Calculated properties

scheelite-type BaMoO4
functional: r2SCAN+D4
elastic constant C33: 87.9 GPa
elastic constant C44: 29.4 GPa
elastic constant C66: 35.8 GPa

pyrochlore Y2Ti2O7 (Fd-3m, #227)
functional: DFT-r2SCAN
isotropic shear modulus: 111 GPa
isotropic Young's modulus: 281 GPa
isotropic Poisson's ratio: 0.270
elastic constant C11: 362 GPa
elastic constant C12: 124 GPa
elastic constant C13: 124 GPa
lab value: C11 = 329.5 GPa (single crystal, resonant ultrasound spectroscopy)

alpha-B6O
functional: revTPSS
elastic constant C33: 467 GPa
elastic constant C44: 177 GPa
elastic constant C66: 230 GPa

orthorhombic CsPbBr3 (Pnma)
functional: r2SCAN+rVV10
static dielectric constant: 17.1
lab value: static permittivity = 20.5 (MHz dielectric measurement)

9R-BaRuO3 (R-3m)
functional: revPBE+D3
remark: without LO-TO splitting
highest zone-center phonon frequency: 624 cm⁻¹
lab value: highest zone-centre phonon = 625 cm⁻¹ (9-layer polytype, single crystal, 300 K, Raman scattering)

orthorhombic GdSi (Pnma, #62)
functional: DFT (LDA)
volume: 21.0 Å³ per atom
lab value: volume = 22.12 Å³/atom (diffraction)

orthorhombic Bi2Ga4O9 (Pbam, #55)
functional: HSE06+D3
isotropic shear modulus: 59.7 GPa
isotropic Young's modulus: 151 GPa
isotropic Poisson's ratio: 0.264
elastic constant C11: 144 GPa
elastic constant C12: 78.3 GPa
elastic constant C13: 62.5 GPa

carobbiite (KF)
functional: DFT-PBE
lattice constant a: 5.421 Å
lab value: a = 5.347 Å (298 K)

monoclinic KYbSiS4 (P2_1, #4)
functional: r2SCAN0
remark: in its own antiferromagnetic order
net magnetic moment: 0.00 μB per atom

cubic double perovskite Ba2MgWO6
functional: DFT-r2SCAN
calculated least direct gap: 3.38 eV

trigonal CaZn2P2 (P-3m1, #164)
functional: AM05
volume: 18.5 Å³ per atom
lab value: volume = 19.31 Å³/atom (diffraction)

L12 Mn3Ir (Pm-3m, #221)
functional: vdW-DF-cx
lattice constant a: 3.635 Å
lab value: a = 3.77 Å

Sm-211 (BaSm2CuO5)
functional: PBE+D3
remark: in its own antiferromagnetic order; 4f moments left out
net magnetic moment: 0.00 μB per atom

dwornikite (NiSO4·H2O)
functional: HSEsol
formation energy: -1.47 eV per atom

C15 LuRh2
functional: vdW-DF2
net magnetic moment: 0.00 μB per atom

rhombohedral perovskite LaAlO3
functional: rVV10
formation energy: -3.51 eV per atom
lab value: formation enthalpy = -1801.6 kJ/mol (perovskite, 298 K)